We ran r²SCAN on ZrScF₇ (#113) and found that its volume is 14.0 Å³/atom.
We ran HSE06 on ThTeBr₂ (#36) and found that its calculated least direct gap is 2.22 eV.
When TlGeCl₇ (#147) is calculated with HSE06, the calculated least direct gap is 3.71 eV.
We ran r²SCAN on the (102) surface of LaScCu2 (P4/mmm) (remark: perhaps lowered by a distortion) and found that its surface energy is 1.10 J/m2.
We ran r²SCAN on Sn₈Zr₃O₂₂ (#4) and found that its calculated band gap is 3.12 eV.
We ran r2SCAN+rVV10, with faces that PET-OMat relaxed and DFT didn't on CdBa (#221) (face: (1 0 0)) and found that its formation energy of a 5 nm particle, from slabs that a learned potential alone relaxed is -0.242 eV per atom.
When TiAcRbO₄ (#19) is calculated with DD-r2SCANH with spin-orbit coupling, the excess of the least direct gap over the band gap by DD-r2SCANH is 0.00 eV.
When IrZr(221) surface (#221) is calculated with r²SCAN, the work function is 3.53 eV.
When Na10Ba2O7 (P-3m1) is calculated with r²SCAN, the net moment is 0.00 μB/atom.
We ran r²SCAN on SiO2: α-quartz with 1 Ge and 3 O added, and 1 Si removed, structure 1c50db and found that its energy from the start is -0.74 eV.
We ran GGA-PBE on La₂Sb (#58) and found that its density is 5.62 g/cm³, its energy above competing phases is 299 meV/atom, its cohesive energy is 4.33 eV/atom and its states at Fermi level is 1.22 per eV per atom. In the lab, La2Sb (I4/mmm) shows a density of 6.87 g/cm³ (298 K, X-ray density).
We ran GGA-PBEsol on SnLaLi (#62) and found that its net moment is 0.00 μB/atom.
When Ge(CH3)2[N(CH3)2]2 (T = 150 °C) is calculated with PySCF (B3LYP, small basis), the saddle energy on oxide is 0.13 eV, the reaction energy on oxide is -0.63 eV, the log10 of the selectivity for oxide is 13.5 and the log10 of the exposure that coats the hole, in Pa·s is 4.86.
When Au₂MgSm (#225) is calculated with r²SCAN, the energy of formation is -0.79 eV/atom.
We ran r²SCAN on the helium interstitial (Heᵢ) in Al₁₀Cu₃Zr₂ (#123) and found that its binding energy of one added He atom is -1.75 eV, its volume that one added He atom takes up is 6.2 Å³ and its change of the cell's net moment with one He atom added is 0.00 μB.
We ran r²SCAN on In₂PtLi (#225) and found that its net moment is 0.00 μB/atom.
We ran a hybrid's calculation of manganese's light (HSE06 ΔSCF on r2SCAN+U's structure, scaled to measurement) on MgCdCl4 (P2/m) (ion: Mn2+, site: Mg) and found that its energy of Mn²⁺'s emission is 1.89 eV.
We ran r²SCAN on SnTi₂H₃ (#129) and found that its net moment is 0.00 μB/atom.
When H in Cu–10 ppm Ti at 500 °C is calculated with GGA-PBE, the migration barrier is 0.355 eV and the trap's binding energy is 0.177 eV.
We ran r²SCAN on rocksalt magnesium sulphide and found that its energy of formation is -1.68 eV/atom. As measured, MgS (Fm-3m) has a formation enthalpy of -346 kJ/mol (298.15 K).
When TiC on GaN with a 14-plane AlN interlayer (strain −2%, indium in plane no. 5 of the channel) is calculated with our DFT code (PBE) (remark: planes in order from the GaN), the sheet density is 17.2 10¹²/cm², the mean barrier height is 2.35 eV, the least buckling of a nitride plane is 0.61 Å, the depth of the electron gas is 10.4 Å and the subband splitting is 0.981 eV.
We ran DD-r2SCANH with spin-orbit coupling on AgLiO₂ (#67) and found that its calculated band gap is 2.17 eV.
When BP, doped with 10^17 cm⁻³ Be, grown at 900 °C with anion share 0.5 is calculated with VASP (PBEsol with hybrid band edges) (remark: in holes, at the solubility limit), the log10 of the doping limit per cm³ is 18.05.
We ran r²SCAN on Pt₂BaB₂C(112) surface (#139) and found that its work function is 3.22 eV.
When AlAcN₂(210) surface (#129) is calculated with r2SCAN+rVV10 (remark: perhaps lowered by a distortion), the surface energy is 1.18 J/m2.
We ran r2SCAN+rVV10 on AcS(10-10) surface (#194) and found that its surface energy is 0.94 J/m2.
When Ga2Al3Ge3Te4 (R-3m) is calculated with r2SCAN+rVV10, the energy of formation is -0.28 eV/atom.
We ran r2SCAN+rVV10 on ZrGeSb (#139) and found that its net moment is 0.00 μB/atom.
We ran r²SCAN on PbRh₂Ge (#59) and found that its volume is 17.9 Å³/atom.
When CuGdSi (#187) is calculated with r²SCAN, the volume is 19.2 Å³/atom.
When the As center in Ga₃₂In₄N₃₆ is calculated with HSE06 configuration-coordinate curves (equal parabolas), with PBE+U band edges corrected to HSE06, the barrier to hole capture is 0.0253 eV.
When NaZnGaF6 (Pc) is calculated with r²SCAN, the energy of formation is -2.83 eV/atom.